Task: estimate the SCAN result for orthorhombic TiNbO4 in Pmma, No. 51 (uniaxial strain ∥ [010]: -2.25%).
Answer: calculated band gap 0.00 eV

Task: estimate the DFT (PBE) result for trigonal ordered Sn0.0625Ge0.5625Si0.375 in P3m1, No. 156 ((0001) in-plane biaxial strain of +2.4%, no out-of-plane cell relaxation).
Answer: strain energy per atom 13.63 meV/atom and mean in-plane stress (negative in compression) 3.754 GPa

Q: What does DFT (PBEsol) give for monoclinic Ti5Nb3 in Pm, No. 6?
A: The D(E) averaged from about 0.2 eV below to about 0.2 eV above E_F is 1.198 states/eV per atom.

Q: What does DFT (PBEsol) give for monoclinic SnSi5C6 in C2, No. 5 (external pressure of 20 GPa)?
A: The V/N is 10.3 A^3/atom.

Task: estimate the HSE06@PBE result for tetragonal CsLaMoO5 in P4/nmm, No. 129.
Answer: calculated band gap 4.92 eV

Q: What does PET-OMAD-S (machine-learned potential) give for orthorhombic Hf2VCN2 in Imm2, No. 44 ((010) in-plane biaxial strain of -4.5%) (remark: not the ground state)?
A: The V/N is 10.0 A^3/atom.

Task: estimate the MACE-MPA-0 (machine-learned potential) result for hexagonal BaAgAs in P63/mmc, No. 194 ((10-10) in-plane biaxial strain of -3%).
Answer: V/N 27.1 A^3/atom
Measurements on unstrained BaAgAs (P63/mmc) find a volume of 27.32 Å³/atom (diffraction).

Q: What does r2SCAN meta-GGA give for orthorhombic PbRuS4 in Cmmm, No. 65?
A: The magnetic moment per atom is 0.00 μ_B/atom.

Q: What does PBE+U give for monoclinic Ag2CrF5 in C2/c, No. 15?
A: The a is 11.12 Å, the length of lattice vector b is 5.746 Å, the unit-cell parameter c is 7.808 Å and the ∠(a, c) of the conventional cell is 110.6 °.

Q: What does PBE0@PBE give for trigonal GeBi2Sb2Se7 in P3m1, No. 156 (remark: doubtful: the step to a band edge, which was taken from another method's bands, may not hold here)?
A: The calculated minimum direct band gap is 0.745 eV.

Q: What does TPSS give for orthorhombic Mo3ReSe8 in Pmm2, No. 25?
A: The D(E) averaged from about 0.4 eV below to about 0.4 eV above E_F is 0.247 states/eV per atom.

Q: What does RPBE give for cubic lithium bismuthide?
A: The calculated band gap is 0.38 eV.
When it is measured, the band gap is 0.7 eV (thermal gap).

Task: estimate the PET-OMat-S (machine-learned potential) result for YScBN3 in Imm2.
Answer: lowest zone-centre optic mode frequency (negative when imaginary) -747.8 1/cm

Task: estimate the MACE-MPA-0 (machine-learned potential) result for tetragonal yttrium nickel borocarbide in I4/mmm, No. 139.
Answer: E_f -0.54 eV atom⁻¹

Q: What does r2SCAN meta-GGA give for Sc3GaAlN5 in I4mm (-1.5% biaxial strain in the (001) plane)?
A: The CBM effective mass is 0.26 m_e.

Q: What does r2SCAN meta-GGA give for tetragonal MgLa2GeO6 in P4/mmm, No. 123?
A: The V/N is 11.6 A^3/atom.